Simulation summary

Within PBE, tetragonal Sn₇Si (space group I4̄2m) is found to have a volume of 26.7 Å³ per atom. In the lab, Sc2O3 (Ia-3) shows a volume of 11.89 Å³/atom (296 K, diffraction). Within SCAN, Sc2O3 (space group Pbcn) is found to have a volume of 11.3 Å³ per atom. Sn3Ge2Si4C3 (space group Cm) was studied in PBE, where its volume equals 18.6 Å³ per atom. Within MACE-MPA-0 (machine-learned potential), cubic Pa₄S₇O (space group P4̄3m) is found to have a volume of 21.9 Å³ per atom. In the lab, PtZn (P4/mmm) shows a volume of 14.40 Å³/atom (diffraction). Within PET-OMAD-S (machine-learned potential), L10 PtZn is found to have a volume of 13.9 Å³ per atom. orthorhombic GaAl₅Sb₂As₄ (space group Pmm2) was studied in PBE, where its volume equals 25.6 Å³ per atom. Within PBE, monoclinic Li₂Au₃Sn (space group C2/m) is found to have a volume of 17.8 Å³ per atom. Within PBEsol, monoclinic CsRbGe₂Cl₆ (space group Pm) is found to have a volume of 31.2 Å³ per atom. Experimentally, ZrPdSn (F-43m) has a volume of 21.05 Å³/atom (diffraction). ZrPdSn (space group F-43m) was studied in MACE-MPA-0+D3(BJ) (machine-learned potential), where its volume equals 21.0 Å³ per atom. Within PBE+D3(BJ), SbAsI6 (space group R3) is found to have a volume of 38.3 Å³ per atom. Within PET-OMAD-S (machine-learned potential), Mg2ZnSTe2 (space group P3m1) is found to have a volume of 28.0 Å³ per atom. monoclinic Mo₂S₃Se (space group P2₁/m) was studied in rev-vdW-DF2, where its volume equals 18.6 Å³ per atom. In experiments on HfB2 (P6/mmm), the volume is 9.90 Å³/atom (diffraction). Within SevenNet-0 (machine-learned potential), AlB2-type hafnium diboride (space group P6/mmm) is found to have a volume of 10.0 Å³ per atom. Within r2SCAN, orthorhombic MgZn₄S₅ (space group Imm2) is found to have a volume of 20.2 Å³ per atom. When SiSe2 (Ibam) is measured, the volume is 28.28 Å³/atom (diffraction). Within SevenNet-l3i5 (machine-learned potential), orthorhombic silicon diselenide (SiSe₂) (space group Fdd2) is found to have a volume of 32.0 Å³ per atom. rhombohedral lanthanum iodide (LaI₃) (space group R3̄) was studied in PET-MAD-S 1.6+D3(BJ) (machine-learned potential), where its volume equals 48.2 Å³ per atom.